Simulation summary

Within DFT-PBEsol, Nowotny–Juza lithium zinc arsenide is found to have an average volume per atom of 16.9 Å3/atom.
Within PET-MAD-S 1.6 (machine-learned potential), Ga2SbTe3Se in Cm is found to have an average volume per atom of 31.8 Å3/atom.
elemental tin (Sn) in Pbam was studied in PET-OMAD-S (machine-learned potential), where its average volume per atom equals 36.3 Å3/atom. Measurements on Sn (I41/amd) find a volume of 27.06 Å³/atom (298 K, diffraction).
Cd5STe2Se2 in P1 was studied in DFT-PBEsol, where its average volume per atom equals 29.6 Å3/atom.
Within DFT-PBEsol, Mg2TiNbO6 in R3 is found to have an average volume per atom of 10.6 Å3/atom.
Within PET-OMAD-S (machine-learned potential), WNi2 in P6/mmm is found to have an average volume per atom of 12.0 Å3/atom.
V4Ni in C2/m ((001)-plane biaxial strain: -1.5%) was studied in DFT-PBEsol, where its average volume per atom equals 12.2 Å3/atom.
NiCoO2 in R-3m ((0001)-plane biaxial strain: +1.2%) was studied in r2SCAN-L, where its average volume per atom equals 9.7 Å3/atom.
Cs2CuAuI6 in I4/mmm was studied in SOGGA11, where its average volume per atom equals 66.7 Å3/atom.
B2CS in I-42d was studied in MACE-MPA-0 (machine-learned potential), where its average volume per atom equals 9.2 Å3/atom.
Ti6InGe in P-6m2 was studied in SCAN+rVV10, where its average volume per atom equals 16.8 Å3/atom.
Within WC, MoAs in P63/mmc is found to have an average volume per atom of 16.2 Å3/atom.
Within MACE-MPA-0 (machine-learned potential), ZrHfRu2 in Fm-3m is found to have an average volume per atom of 17.3 Å3/atom.
Al5As2Sb3 in R-3m (-3% biaxial strain in the (11-20) plane) was studied in optB86b-vdW, where its average volume per atom equals 20.9 Å3/atom.
SnGeSi6 in P-42m ((001)-plane biaxial strain: +1.2%) was studied in PET-OMAD-S (machine-learned potential), where its average volume per atom equals 22.1 Å3/atom.
Within DFT-PBEsol, Rb3K3TeS2Se3 in R3 (-0.75% strain applied along the [1-100] axis) is found to have an average volume per atom of 35.5 Å3/atom.
Ti2WAl in P4/mmm was studied in hybrid DFT (HSE06), where its average volume per atom equals 16.0 Å3/atom.
Al2PAs in Pmc21 was studied in PET-OMat-S (machine-learned potential), where its average volume per atom equals 22.1 Å3/atom.
BaAuO2 in C2/m was studied in DFT (r2SCAN), where its average volume per atom equals 18.1 Å3/atom.
Ti4Mg3 in P6/mmm was studied in PET-MAD-S 1.6 (machine-learned potential), where its average volume per atom equals 18.6 Å3/atom.
CsRb2MgBr5 in Immm ((100)-plane biaxial strain: +1.5%) was studied in DFT-PBEsol, where its average volume per atom equals 36.9 Å3/atom.
RuCu7 in P4/mmm was studied in r2SCAN+SOC, where its average volume per atom equals 11.8 Å3/atom.
Within DFT (r2SCAN), HgIn2PbCl4 in C2/m is found to have an average volume per atom of 30.1 Å3/atom.
Cu2In3 in P-3m1 was studied in N12, where its average volume per atom equals 19.3 Å3/atom.
Within hybrid DFT (HSE06), In3Ga3PAs5 in Pmm2 is found to have an average volume per atom of 25.2 Å3/atom.
Within DFT (r2SCAN), BaSr3Br4I4 in I4mm is found to have an average volume per atom of 36.2 Å3/atom.
TiGeO4 in Cmmm (at p = 5 GPa) was studied in rigid-ion Morse (force field), where its average volume per atom equals 9.7 Å3/atom.
Within hybrid DFT (HSE06), Cs2AuI in Fm-3m is found to have an average volume per atom of 46.3 Å3/atom.
Within r2SCAN+rVV10, La2NiZnSi2 in Pmm2 is found to have an average volume per atom of 21.4 Å3/atom.
Within DFT (LDA), Pb5S3Se2 in R-3m (-3% uniaxial strain along [0001]) is found to have an average volume per atom of 25.9 Å3/atom.
Within r2SCAN+rVV10, SrBi2S4 in R-3m is found to have an average volume per atom of 26.5 Å3/atom.
Pb2AlTaO6 in Fm-3m (at p = 6 GPa) was studied in DFT (r2SCAN), where its average volume per atom equals 11.7 Å3/atom.